- Ga4Ag2YCa in Amm2, No. 38: r²SCAN volume 19.6 Å³/atom
- PdPtSb4 in R-3m, No. 166: r²SCAN volume 23.9 Å³/atom
- IrTa2 in I4/mmm, No. 139, uniaxially strained by +2% along [001]: WC volume 16.7 Å³/atom
- In4Al2NAs5 in P3m1, -3% biaxial strain in the (0001) plane: PET-OMat-S (machine-learned potential) volume 24.0 Å³/atom
- Ru6Mo in C2/m, No. 12, (001) biaxial strain, ε = -0.8%: GGA-PBEsol volume 13.5 Å³/atom
- ScSb2 in P4/nmm, No. 129: MACE-MPA-0 (machine-learned potential) volume 25.2 Å³/atom
- RuOCl2 in Immm, No. 71, under 6 GPa: HSE06+D3(BJ) volume 15.9 Å³/atom
- MgCd3S3Se in Fmm2: MACE-MPA-0 (machine-learned potential) volume 20.9 Å³/atom
- ScLa2O2 in I4/mmm, No. 139: LDA (remark: doubtful: it relaxed to a cell whose proportions differ from the given one's by over 8%) volume 24.7 Å³/atom
- A15 IrCr3, under 15 GPa: rMS-RPBEl volume 11.6 Å³/atom [experiment: IrCr3 (Pm-3n) at ambient pressure: volume = 12.71 Å³/atom (diffraction)]
- ordered Hf0.75Ti0.25Fe2 in R3m, No. 160, (10-10) biaxial strain, ε = +1.5%: PET-OMat-S (machine-learned potential) volume 14.0 Å³/atom
- AgSrTeCl in P4/nmm, No. 129: HSE volume 27.1 Å³/atom
- ErNaTe2 in R-3m, No. 166: GGA-PBEsol volume 30.5 Å³/atom
- GaFeMn6O2 in Fm-3m, No. 225: GGA-PBEsol (remark: doubtful: the run may have ended in a false, metastable or unconverged electronic or spin state) volume 11.3 Å³/atom
- selenium (Se) in Pnnm, No. 58: rev-vdW-DF2 volume 29.5 Å³/atom [experiment: Se (P21/c): volume = 29.81 Å³/atom (299 K, diffraction)]
- CrCsP2S7 in C2, No. 5: SevenNet-l3i5 (machine-learned potential) volume 27.7 Å³/atom [experiment: volume = 24.93 Å³/atom (290 K, diffraction)]